First-principles data

At the PET-OMat-S (machine-learned potential) level, the Pd-Fe compound Pd₂Fe₇ in P-31m, no. 162 (fixed Co₂Fe₇ cell) (remark: without LO-TO splitting) shows a highest zone-center phonon of 377 cm-1.
According to DFT (r2SCAN), beryllium zinc selenide (Be₃Zn₂Se₅) in R3m, no. 160 (fixed Be₃Zn₂S₅ cell) (remark: without LO-TO splitting) has a highest zone-center phonon of 658 cm-1.
According to DFT-PBEsol, ZnO in F-43m (-1.2% uniaxial strain along [001]) (remark: without LO-TO splitting) has a highest zone-center phonon of 389 cm-1. Experimentally, ZnO (P63mc) has a highest zone-centre phonon of 552 cm⁻¹ (the silent B1 mode, at 10 K, by inelastic neutron scattering, on a single crystal).
According to DFT-PBEsol, Ag₂ScGaSe₂Te₂ in C2, no. 5 (remark: without LO-TO splitting) has a highest zone-center phonon of 281 cm-1.